DFT results

formula	space group	case	method	remark	result	measured
ordered ZnS0.25Se0.75	I-42m	+1% uniaxial strain along [001]	GGA-PBEsol	-	frequency of the lowest Γ-point optical mode (negative values denote imaginary frequencies) 71.75 cm-1; orientationally averaged electronic relative permittivity εr,∞ 7.087; orientationally averaged refractive index in the long-wavelength limit 2.662; ne − no 0.011	-
CaZn2P2	P-3m1	-	GGA-PBEsol	-	lattice parameter along the a axis 3.986 angstrom; c-axis lattice parameter 6.733 angstrom; ρ 4.171 g cm⁻³; average nearest-neighbor distance 2.506 angstrom; shortest Zn–neighbor distance in the first coordination shell 2.408 angstrom; largest Zn–ligand distance in the first coordination shell 2.503 angstrom	a = 4.038, c = 6.836 Å (trigonal P-3m1 Zintl phase, powder X-ray diffraction refinement)
tetrataenite (FeNi)	-	+1.5% uniaxial strain along [100]	r2SCAN meta-GGA	without LO-TO splitting	maximum zone-center phonon frequency (no LO-TO splitting) 305 cm-1	-
ordered SrMgSi0.25Ge0.75	Pm	-	GGA-PBEsol	-	Voigt–Reuss–Hill shear modulus 34.26 GPa; VRH-averaged elastic modulus E 81.84 GPa; highest Γ-point phonon frequency of the simulation cell 264.1 cm-1; enthalpy of mixing ΔH_mix from the Pnma end members SrMgSi and SrMgGe 0.078 meV atom⁻¹; polycrystalline Poisson's ratio ν (Hill average) 0.195; polycrystalline longitudinal elastic wave velocity vl 4.850 km/s	-
ZnPS3	C2/m	-	rVV10	-	calculated electronic band gap 1.69 eV	band gap = 3.5 eV
Ni3PdSi8	Pm-3m	-	r²SCAN+rVV10	doubtful: it includes the strain energy of another functional's geometry	enthalpy of mixing ΔH_mix from the Fm-3m end members NiSi2 and PdSi2 17.05 meV atom⁻¹	-
8H-SiC	-	+3% uniaxial strain along [0001]	GGA-PBEsol	-	frequency of the lowest Γ-point optical mode (negative values denote imaginary frequencies) 107.9 cm-1; lattice thermal conductivity at 300 K, averaged over x, y and z 281.9 W m⁻¹ K⁻¹; lattice thermal conductivity κ⊥ (normal to c) at 300 K 316.8 W m⁻¹ K⁻¹; c-axis component of the lattice thermal conductivity tensor at 300 K 212.0 W m⁻¹ K⁻¹; mean κ_lat of the monoisotopic crystal at T = 300 K 316.2 W m⁻¹ K⁻¹	unstrained SiC (4H, P63mc): thermal conductivity = 345 W/(m K) (single crystal, along c, 300 K, semi-insulating); unstrained SiC (6H, P63mc): thermal conductivity = 5 W/(cm K), or 500 W/(m K) (300 K); unstrained SiC (α, P63mc): thermal conductivity = 490 W/(m K) (in the basal plane)
LaZn3Ca2	P4/mmm	-	GGA-PBEsol	-	out-of-plane (c-axis) ρλ product 23.03 10⁻¹⁶ Ω m²	-
ordered Ga2Se1.5S0.5Te	Cm	-	r2SCAN meta-GGA	-	orientationally averaged electronic relative permittivity εr,∞ 6.167; orientationally averaged refractive index in the long-wavelength limit 2.483	-
Cd2YAsO6	R3	-	r2SCAN meta-GGA	-	volume 12.1 Å³ per atom	-
Al2TaTi	Cmmm	-	SCAN	-	volume 16.1 Å³ per atom	-
Ca6SeS5	C2/m	-	r²SCAN+D3(BJ)-ATM	doubtful	effective mass of electrons 0.41 m_0	-
ScInGa2N4	P3m1	-	WC	-	volume 13.3 Å³ per atom	-
ordered Zr0.5Ti0.5TaSi	Cm	-	HSE06 hybrid DFT	-	density of states N(E) averaged over approximately EF ± 0.2 eV 0.469 states/eV per atom	-
TiSnSi2O7	C2	-	optB88-vdW	-	orientationally averaged effective hole mass (harmonic average) 1.770 m_0	-
SnAu2Sb	R-3m	-	HSE12s	-	incompressibility 83 GPa	-